Simulation summary

Compound & Symmetry & Case & Method & Remark & Result & expt. \\
\hline
Ta2RuAl3 & P63/mmc & - & HSE06 & - & DOS within ~0.4 eV of EF 0.498 states/eV per atom & - \\
trigonal Sn₃Hg₂PbS₆ & P3̄1m, no. 162 & - & LDA (VWN) & - & DOS within ~0.4 eV of EF 0.270 states/eV per atom & - \\
rhombohedral La₂CoNiSe₆ & R3̄, no. 148 & - & r²SCAN & - & DOS within ~0.4 eV of EF 0.512 states/eV per atom & - \\
cubic Ti₆AlGaC₂ & Fm3̄m, no. 225 & - & LDA & - & DOS within ~0.4 eV of EF 0.630 states/eV per atom; modulus of rigidity (Hill average) 110.1 GPa; modulus of elasticity (Hill average) 273.2 GPa; max. Γ phonon freq. (computed cell) 731.8 cm^-1; mixing enthalpy with respect to Pm3̄m Ti₃AlC and Pm3̄m Ti₃GaC 0.584 meV per atom; Poisson's ratio (Hill) 0.240 & - \\
D022 tantalum trialuminide & I4/mmm, no. 139 & - & r²SCAN & - & DOS within ~0.4 eV of EF 0.162 states/eV per atom; max. Γ phonon freq. (computed cell) 368.9 cm^-1 & - \\
trigonal SnTaGe₂ & P3m1, no. 156 & - & mTASK & - & DOS within ~0.4 eV of EF 0.369 states/eV per atom & - \\
Fe2CoNiPd4P4 & I-42m & +2.25% shear strain between [100] and [001] & r²SCAN & - & DOS within ~0.4 eV of EF 0.363 states/eV per atom; strain energy per atom 0.841 meV per atom; stress in shear 0.979 GPa & - \\
rhombohedral Cr₄Te₅Se₃ & R3, no. 146 & - & r²SCAN+rVV10 & - & DOS within ~0.4 eV of EF 0.513 states/eV per atom; spin polarization P close to the Fermi level 29.53 %; maximum atom-resolved spin moment 3.243 μ_B; mixing enthalpy with respect to Pa3̄ CrSe₂ and Pa3̄ CrTe₂ 16.49 meV per atom & - \\
hexagonal Ca₃As₂P & P6̄2m, no. 189 & - & LDA & - & DOS within ~0.4 eV of EF 0.132 states/eV per atom & - \\
monoclinic TaAu₂ & P2₁/m, no. 11 & - & r²SCAN & - & DOS within ~0.4 eV of EF 0.532 states/eV per atom; max. Γ phonon freq. (computed cell) 161.0 cm^-1 & - \\
orthorhombic TaIr₂Cu & Immm, no. 71 & - & GAM & - & DOS within ~0.4 eV of EF 0.569 states/eV per atom & - \\
monoclinic CaAuLi & Cm, no. 8 & - & optB86b-vdW & - & DOS within ~0.4 eV of EF 0.483 states/eV per atom & - \\
rhombohedral MgCdPd₃Si & R3m, no. 160 & - & r²SCAN+rVV10 & - & DOS within ~0.4 eV of EF 0.259 states/eV per atom & - \\
orthorhombic WNbS₂Se₂ & Amm2, no. 38 & - & r²SCAN+D3(BJ) & - & DOS within ~0.4 eV of EF 0.444 states/eV per atom; max. Γ phonon freq. (computed cell) 402.5 cm^-1 & - \\
tetragonal VMn₂Ga & I4/mmm, no. 139 & - & r²SCAN & doubtful & DOS within ~0.4 eV of EF 0.470 states/eV per atom; spin polarization P close to the Fermi level 3.62 %; maximum atom-resolved spin moment 3.442 μ_B & VMn2Ga (Fm-3m): ordered moment = 1.28 μB (for Mn, with roughly 8% anti-site disorder, at 6 K, by neutron diffraction) \\
tetragonal LaYP₂ & P4/mmm, no. 123 & - & PBEsol & - & DOS within ~0.4 eV of EF 0.166 states/eV per atom; modulus of rigidity (Hill average) 52.84 GPa; modulus of elasticity (Hill average) 130.7 GPa; max. Γ phonon freq. (computed cell) 278.1 cm^-1; mixing enthalpy with respect to Fm3̄m LaP and Fm3̄m YP 47.56 meV per atom; Poisson's ratio (Hill) 0.237 & - \\